First-principles data

We ran SevenNet-0 (machine-learned potential) on VNb3C2N2 [P3m1] and found that its formation energy is -0.54 eV/atom.
We ran GFN1-xTB (tight binding) on GaAl2P2As [P3m1] (under biaxial strain of +2.25% in the (0001) plane) and found that its energy relative to the unstrained cell is 9.126 meV/atom and its mean in-plane stress, positive in tension is 2.925 GPa.
When Zr3Sc3Ru2Au4 intermetallic [I4/mmm] is calculated with HSE06 (remark: without LO-TO splitting), the highest zone-center phonon frequency is 277 cm-1.
We ran HSE06+D3(BJ) on Pt2ZrTiS4Se4 [C2/m] (fixed Hf2ZrTiS4Se4 cell) and found that its theoretical smallest direct gap is 0.996 eV.
When SrCaPtAg [C2] is calculated with r²SCAN, the lattice constant a is 4.157 Å, the lattice constant b is 11.22 Å, the lattice constant c is 4.540 Å, the density is 6.753 g/cm³, the mean distance to the nearest neighbour is 2.956 Å and the mean distance from Ag to its 9 nearest neighbours is 3.098 Å.
We ran Stillinger-Weber (force field) on Cd5ZnSSe5 [R3] (remark: without LO-TO splitting) and found that its highest zone-center phonon frequency is 354 cm-1.
We ran SevenNet-l3i5 (machine-learned potential) on SnGe2SiO8 [Immm] and found that its volume is 10.0 Å³/atom.
We ran HSE06 on rubidium sodium calcium fluoride (Rb2NaCaF6) [Fm-3m] and found that its bulk modulus is 33 GPa.
We ran DSH on magnesium tungsten oxide (MgWO4) [I4_1/a] and found that its theoretical band gap is 5.76 eV. As measured, MgWO4 (wolframite, monoclinic, P2/c) has a band gap of 4.06 eV.
We ran r²SCAN on palladium copper sulfide (PdCuS2) [Pmna] and found that its phonon-limited resistivity at 300 K is 31.2 μΩ cm.
We ran r²SCAN on TaV2W3 [Amm2] (on the lattice of TaNb2W3) and found that its electron-phonon coupling constant λ is 0.665 and its electrons' mean free path at 300 K is 5.096 nm.
We ran WC on cubic perovskite RbMgCl3 (under biaxial strain of +1% in the (110) plane) and found that its lowest optical phonon at the zone centre (negative if imaginary) is 65.21 cm⁻¹.
When La2Zn3 intermetallic [P-3m1] is calculated with GGA-PBEsol, the formation energy is -0.17 eV/atom.
We ran r²SCAN on CuAl2Se3I [Cm] (at 2 gigapascals) and found that its lowest optical phonon at the zone centre (negative if imaginary) is 40.95 cm⁻¹, its mean electronic relative permittivity is 5.918 and its long-wavelength refractive index (mean over directions) is 2.433.
When Heusler VNi2Sn [Fm-3m] is calculated with r²SCAN, the formation energy is -0.12 eV/atom.
When CsBrF2 [R-3m] is calculated with GGA-PBEsol, the elastic constant C13 is 13.50 GPa, the elastic constant C33 is 44.49 GPa, the elastic constant C44 is 10.14 GPa, the Poisson's ratio (Hill average) is 0.311, the longitudinal speed of sound in a polycrystal is 2.476 km/s and the transverse speed of sound in a polycrystal is 1.298 km/s.